DFT results

Crystal	Space group	Functional	Result	expt.
PuP$_{4}$O$_{12}$	P$\bar{1}$	r2SCAN	d$_{NN}$(P–O) 1.48 Å; d$_{NN}$(Pu–O) 2.29 Å	-
ZrRh	Pnma	r2SCAN	Bader volume averaged over Zr sites 13.9 Å3; Bader volume averaged over Rh sites 22.3 Å3	-
Cs$_{2}$MnSnCl$_{6}$	Fm$\bar{3}$m	r²SCAN+U+rVV10	d$_{NN}$(Mn–Cl) 2.52 Å; d$_{NN}$(Sn–Cl) 2.78 Å; d$_{NN}$(Cs–Cl) 3.75 Å	-
K$_{3}$Sr$_{2}$PtO$_{6}$	C2/m	r2SCAN	Sr-site V$_{zz}$ 9.74 ×10²¹ V/m²; EFG asymmetry (Sr) 0.10; modulus of the strontium nuclear quadrupole coupling e²Qq/h 71.8 MHz; highest zero-field quadrupole resonance frequency of the Sr nuclei 12.0 MHz	-
Sr$_{2}$CaUN$_{4}$	P2/m	r2SCAN	d$_{NN}$(U–N) 2.05 Å; d$_{NN}$(Ca–N) 2.46 Å; d$_{NN}$(Sr–N) 2.57 Å	-
Sc$_{11}$Mg$_{13}$	Cmmm	r2SCAN	Bader volume averaged over Sc sites 18.6 Å3; Bader volume averaged over Mg sites 27.2 Å3	-
Sr$_{3}$YB$_{24}$	Pmmm	r2SCAN	real part ε$_{1}$ of the complex permittivity for 633 nm light 6.8; Im(ε) at 633 nm 0.87	-
KBe$_{2}$B$_{2}$O$_{4}$(BO$_{3}$)	Pmn2$_{1}$	r2SCAN	mean atomic volume 11.2 Å³/atom	volume 11.23 Å³/atom (293 K, diffraction)
YRhAu$_{2}$	I$\bar{4}$m2	r2SCAN	imaginary part of the interband dielectric function at 3 eV 15; imaginary part of the interband dielectric function at 5 eV 10	-
Sr$_{2}$Ag$_{4}$InBi$_{3}$	P$\bar{4}$m2	r²SCAN+rVV10	modulus of the indium nuclear quadrupole coupling e²Qq/h 224 MHz; highest zero-field quadrupole resonance frequency of the In nuclei 37.3 MHz	-
Ag2BiSbSe4	I-4m2	r2SCAN	volume-specific absorption cross-section σ$_{abs}$/V of a small sphere in H₂O (400–700 nm) 13 μm²/μm³; volume-specific absorption cross-section σ$_{abs}$/V of a small sphere in H₂O (700–1350 nm) 3.4 μm²/μm³	-
Ti3Ga4	I4/mmm	r2SCAN	shear modulus of elasticity 69.9 GPa; Young's modulus of elasticity 176 GPa; Poisson ratio (ν) 0.26; density 6.27 g/cm³; bulk modulus B 119 GPa; A$_{U}$ 0.45	-